{"compound": "BPSe2S2", "space_group": "P-4, #81", "method": "r2SCAN+rVV10", "atomic volume [Å³ per atom]": 20.5}
{"compound": "Al2RhV3O12", "space_group": "C2/m", "method": "r²SCAN", "atomic volume [Å³ per atom]": 11.1}
{"compound": "AgBiTe2", "space_group": "R-3m", "method": "r2SCAN+rVV10", "atomic volume [Å³ per atom]": 29.0, "experiment": "AgBiTe2 (P-3m1): volume = 29.89 Å³/atom (diffraction)"}
{"compound": "AuCu3-type UGe3", "method": "r²SCAN", "atomic volume [Å³ per atom]": 19.0, "experiment": "volume = 18.60 Å³/atom (diffraction)"}
{"compound": "MgHg", "space_group": "Pm-3m", "method": "GGA-PBE", "atomic volume [Å³ per atom]": 21.5, "experiment": "volume = 20.35 Å³/atom (diffraction)"}
{"compound": "AlCuPo2", "space_group": "I-42d, #122", "method": "r2SCAN+rVV10", "atomic volume [Å³ per atom]": 30.1}
{"compound": "KC2", "space_group": "P63/mmc, #194", "method": "r2SCAN+rVV10", "atomic volume [Å³ per atom]": 23.6}
{"compound": "Cu3Sb4S8", "space_group": "Pm, #6", "method": "GGA-PBE", "atomic volume [Å³ per atom]": 22.7}
{"compound": "Nb2LaRbO7", "space_group": "Imma, #74", "method": "r²SCAN", "atomic volume [Å³ per atom]": 15.3}
{"compound": "ThSrSb", "space_group": "P4/nmm, #129", "method": "r2SCAN+rVV10", "atomic volume [Å³ per atom]": 34.2}
{"compound": "VNaN2", "space_group": "I-42d, #122", "method": "GGA-PBEsol", "atomic volume [Å³ per atom]": 13.4}
{"compound": "SrS2", "space_group": "C2/c, #15", "method": "r²SCAN", "atomic volume [Å³ per atom]": 25.7}
{"compound": "NiBa2Si", "space_group": "Cmcm, #63", "method": "r²SCAN", "atomic volume [Å³ per atom]": 27.6}
{"compound": "TlAcOF2", "space_group": "P4/nmm", "method": "vdW-DF-cx", "atomic volume [Å³ per atom]": 19.5}
{"compound": "TiAu2PdO6", "space_group": "C2/m, #12", "method": "rev-vdW-DF2", "atomic volume [Å³ per atom]": 12.6}
{"compound": "LuCs3As2", "space_group": "Ibam, #72", "method": "r2SCAN+rVV10", "atomic volume [Å³ per atom]": 41.0}